trigonal Ru3RhPt2 (space group #156), (11-20)-oriented surface, film 4.1 angstroms in thickness by HSE03 → theoretical VBM–CBM gap 0.00 eV
full-Heusler TiRu2Si by HSE06 hybrid DFT → theoretical VBM–CBM gap 0.78 eV [experiment: band gap 0.24 eV (polycrystal)]
eulytite (Bi4Si3O12), point defect Ti_Bi, 1 in every 8 substituted by AM05 (remark: doubtful: it includes the strain energy of another functional's geometry) → substitution energy -2.32 eV
trigonal InSiTe3 (space group #162), point defect Ga_Te, 1 in every 18 substituted by HSE06 hybrid DFT → theoretical HOMO-LUMO gap 0.000 eV